Crystal	Space group	System	Method	Remark	Result	measured
Zr$_{3}$Si$_{3}$N$_{8}$	R3, #146	under uniaxial strain of -0.8% in the [0001] direction	HSE06@PBE	-	computed band gap 3.79 eV	-
Fe$_{3}$Co$_{2}$Ni	P$\bar{3}$m1, #164	-	DFT (PBEsol)	-	volume 10.9 Å³/atom	-
RbBa$_{2}$PCl$_{2}$	P$\bar{6}$m2, #187	in the CsBa$_{2}$PCl$_{2}$ lattice	PBE0	-	computed band gap 2.54 eV	-
ScSbSe$_{2}$Te	R3m, #160	-	PET-OMat-S+D3(BJ) (machine-learned potential)	-	shear modulus (Hill average) 28.92 GPa; Young's modulus (Hill average) 71.55 GPa; elastic constant C11 84.22 GPa; elastic constant C12 23.64 GPa; elastic constant C13 28.82 GPa; elastic constant C33 77.40 GPa	-
B5AlP4As2	Cm	-	DFT (PBEsol)	-	longitudinal speed of sound in a polycrystal 8.854 km/s; transverse speed of sound in a polycrystal 5.507 km/s; elastic Debye temperature 758.0 K	-
indium fluoride	Pm$\bar{3}$m, #221	-1.2% (001) biaxial strain	WC	-	computed band gap 3.95 eV	unstrained InF3 (R-3c): band gap 8.2 eV
Ge$_{4}$SSe$_{2}$Te	Pm, #6	-	DFT (PBEsol)	doubtful	electron effective mass 0.22 m_e	-
gallium arsenide	-	-	HSE06+D3(BJ)	-	computed band gap 1.39 eV	band gap 1.42 eV (sphalerite, 298 K)
PbZnTe2	P-4m2	-	DFT (PBEsol)	-	computed smallest direct gap 1.240 eV	-
VSi$_{5}$C$_{6}$	P3m1, #156	-	PET-OMat-S (machine-learned potential)	-	elastic constant C44 90.36 GPa; Poisson's ratio (Hill average) 0.234; longitudinal speed of sound in a polycrystal 10.59 km/s; transverse speed of sound in a polycrystal 6.242 km/s; elastic Debye temperature 935.0 K	-
HfTa$_{3}$Si$_{4}$	Pmmm, #47	at p = 20 GPa	PET-OMAD-S (machine-learned potential)	-	volume 14.3 Å³/atom	-
ordered Hf$_{0.5}$Zr$_{0.5}$N	P3m1, #156	-	DFT (PBE)	-	density 10.36 g/cm³; mean distance to the nearest neighbour 2.280 Å; lattice constant a 3.173 Å; lattice constant c 16.42 Å	-
TaW6Mo	P2/m	+1% biaxial strain in the (001) plane	PBE+SOC	-	computed band gap 0.00 eV	-
α-cristobalite silica	P4$_{1}$2$_{1}$2, #92	-	rVV10	-	volume 13.9 Å³/atom	volume 14.27 Å³/atom (diffraction)
InLiO	P4/mmm, #123	-	MS2	-	density of states within about 0.2 eV of the Fermi level 0.164 states/eV per atom; mean Fermi velocity 7.614 10⁵ m/s	-
ordered Sn$_{0.125}$Si$_{0.875}$	R3m, #160	under biaxial strain of +2% in the (0001) plane, other dimensions fixed	DFT (PBE)	-	mean distance to the nearest neighbour 2.408 Å; shortest distance from Si to its first shell of neighbours 2.367 Å; longest distance from Si to its first shell of neighbours 2.637 Å	-